Calculated properties

CuInPI (11-20) (No. 160) (d$_{slab}$ = 14.5 Å) was studied in PBE, where its IP equals 4.86 eV.
Within PBE, a slab cut parallel to the (001) plane of WMo (t$_{film}$ ≈ 9 Å, surface ∥ parent {110}_cubic, outermost Mo → Nb) is found to have an average nearest-neighbor distance of 2.690 angstrom, a thickness t measured between outermost atomic centres of 6.862 angstrom and a substituent–host nearest-neighbor distance in the film of 2.752 angstrom.
LaBa$_2$TaO$_6$ (No. 12) was studied in PBEsol, where its a-axis lattice constant equals 10.47 angstrom, its cell length b equals 6.056 angstrom, its unit-cell edge length c equals 6.143 angstrom, its mass per unit volume equals 7.198 g cm⁻³, its average nearest-neighbor distance equals 2.173 angstrom and its conventional unit cell angle β equals 125.1 deg.
Within PBE, a neutral scandium self-interstitial in KScSTe (No. 160) (28-atom host supercell) (remark: doubtful: the moment doesn't fit the electron count, so bands are partly filled on this k-mesh) is found to have a net spin magnetisation per cell of 2.783 Bohr magnetons and a largest on-site spin moment of 0.386 Bohr magnetons.
Within r2SCAN, CsKH2F4 (I422) (remark: doubtful: it includes the strain energy of another functional's geometry) is found to have a CsHF$_2$–KHF$_2$ mixing energy (I4/mcm endmembers as reference) of 31.44 meV atom⁻¹.
In experiments on ThFe3 (R-3m), the volume is 16.27 Å³/atom (diffraction). Within PBEsol, ThFe$_3$ (No. 166) is found to have a volume per atom of 15.1 Å³/atom.
An arsenic-on-silicon substitution in NbWCSi (No. 25) (1 of 8 replaced) was studied in LAK, where its near-Fermi-level density of states (DOS, window half-width ≈ 0.4 eV) equals 0.389 states/eV per atom.
Within PBE, a platinum-on-manganese substitution in CsCl-type PdMn (1 of 16 replaced) is found to have a substitution energy E$_{sub}$ of -0.12 eV.
Within AM05, ZnFe$_7$ (No. 229) (far configuration) is found to have a near-Fermi-level density of states (DOS, window half-width ≈ 0.4 eV) of 0.829 states/eV per atom, a spin polarization around the Fermi energy of -2.67 %, a net spin magnetisation per cell of 32.96 Bohr magnetons and a largest on-site spin moment of 2.367 Bohr magnetons.
Within PBEsol, a neutral Ge vacancy (site 2 of 7) in SnGe7Si4 (P3m1) (36-atom cell, from the pure elements) is found to have an E$_f$ of 0.69 eV.
Sn$_2$GeSi$_9$ (No. 157) was studied in r2SCAN, where its electron effective mass equals 0.29 m_e.
A sheet of Ge2MoCrTe6 (R3) (1 layer) was studied in PBE+D3(BJ), where its IP equals 4.87 eV.
Within PBEsol, an oxygen-on-phosphorus substitution (next to 3 Al and 1 Ga) in GaAlP$_2$ (No. 156) (1 of 18 replaced) is found to have an a-axis lattice constant of 3.801 angstrom, a unit-cell edge length c of 6.345 angstrom, an average bond length at the dopant site (4 nearest neighbors) of 2.187 angstrom and a change in average atomic volume of -2.256 %.
A neutral F interstitial in K4PtGeF12 (P-3m1) (36-atom cell) was studied in PBEsol, where its calculated largest E$_g$ near the Fermi energy equals 2.350 eV and its calculated energy of the lowest unoccupied state relative to the highest occupied state equals 0.117 eV.
Neutral interstitial copper in InGaNAs (No. 156) (32 atoms per supercell, pure elements as reference) was studied in PET-MAD-S 1.6 (machine-learned potential), where its E$_f$ equals 1.11 eV.
Experiment gives undoped InGaZnO4 (R-3m) a band gap of 3.27 eV (powder, optical gap). A lithium-on-zinc substitution in indium gallium zinc oxide (No. 160) (1 of 4 replaced) was studied in LDA, where its calculated largest E$_g$ near the Fermi energy equals 1.622 eV and its calculated energy of the lowest unoccupied state relative to the highest occupied state equals 0.000 eV.